Calculated properties

In the lab, GaN (rock salt, Fm-3m) shows a bulk modulus of 208 GPa (high-pressure phase, bulk sample, high-pressure X-ray diffraction). At the DFT-LDA level, NaCl-type gallium nitride (under 10 GPa pressure) shows a bulk modulus of 289 GPa. At the PET-MAD-S 1.6 (machine-learned potential) level, CdSe (cadmium selenide) (No. 154) shows an elastic constant C44 of 19.45 GPa. Measurements on MnSi (P213) find a volume of 11.84 Å³/atom (diffraction). At the PET-OMat-S (machine-learned potential) level, B20 manganese monosilicide shows a volume of 12 Å³/atom. At the PBE+D3(BJ) level, Mo3 S8 Ta1 (No. 44) (uniaxial ε_[001] = +1%, ε⊥ = 0) (remark: doubtful) shows a density of states within about 0.4 eV of the Fermi level of 0.227 states/eV per atom. According to GGA-PBEsol, Al3 As4 In1 (No. 38) (-1.5% biaxial (010) strain at constant perpendicular cell length) has a mean distance to the nearest neighbour of 2.453 Å, a shortest distance from Al to its first shell of neighbours of 2.422 Å and a longest distance from Al to its first shell of neighbours of 2.476 Å. At the MACE-MPA-0 (machine-learned potential) level, Ni2PCl (P-4m2) shows a volume of 17 Å³/atom. According to GGA-PBEsol, ilmenite-type cadmium metastannate has a volume of 13 Å³/atom. According to SevenNet-0+D3(BJ) (machine-learned potential), Ba1 Cu1 O3 Sr1 (No. 44) (remark: without LO-TO splitting) has a highest zone-center phonon frequency of 482 cm-1.